Simulation summary

[PBEsol] Ba2Bi2O2Se3 [C2/m, #12], uniaxial [010] strain of -1.5%: calculated minimum direct band gap = 1.400 eV
[HSE06@PBE] Ga2AlN3 [I-4m2]: calculated minimum direct band gap = 3.774 eV; vs observed: Ga2AlN3 (alloy, P63mc): band gap 4.09 eV (film, photoluminescence peak)
[HSE06] HfSSe, freestanding sheet: calculated minimum direct band gap = 2.388 eV
[HSE06@PBE] Be4Se3S [P-43m, #215], -1% biaxial strain parallel to (111): calculated minimum direct band gap = 3.378 eV
[PBE] BaSrTi2O6 [P4mm, #99], -0.8% biaxial strain parallel to (001): calculated minimum direct band gap = 1.922 eV; vs observed: BaSrTi2O6 (alloy, Pm-3m): smallest direct gap 3.96 eV (film, optical transmittance)
[GW (G₀W₀@PBEsol)] Sn3SiC4 [P-43m, #215]: calculated minimum direct band gap = 2.248 eV
[HSE06@PBE] BaSrHf2O6 [P4/mmm], -1.5% biaxial strain in the (110) plane: calculated minimum direct band gap = 5.593 eV
[HSE06@PBE] B2NP [P3m1, #156], -1% biaxial strain parallel to (11-20): calculated minimum direct band gap = 1.775 eV